{"compound": "Ga2InP3", "space_group": "P3m1", "system": "-1.5% biaxial strain in the (0001) plane", "method": "r²SCAN", "cell parameter a [Å]": 3.898, "lattice constant c [Å]": 9.810, "ρ_calc [g/cm³]": 4.466, "mean distance to the closest neighbouring atom [Å]": 2.377, "shortest bond length from In to its first coordination sphere [Å]": 2.470, "maximum distance from In to its first-shell neighbors [Å]": 2.544}
{"compound": "lithium nickel iron fluoride LiNiFeF6", "space_group": "P321, no. 150", "method": "PBE+U", "calculated band gap on the k-point mesh, which may exceed the true gap (0 if below 0.1 eV) [eV]": 3.88}
{"compound": "fcc silver", "method": "r²SCAN", "V/N [Å^3/atom]": 17.3, "measured": "volume = 17.06 Å³/atom (diffraction)"}
{"compound": "BST50", "space_group": "P4/mmm, no. 123", "method": "GGA-PBEsol", "ρ_calc [g/cm³]": 5.653, "mean distance to the closest neighbouring atom [Å]": 2.122, "cell parameter a [Å]": 3.942, "lattice constant c [Å]": 7.878, "mean bond length between the Ti site and its 6 nearest neighbours [Å]": 1.970}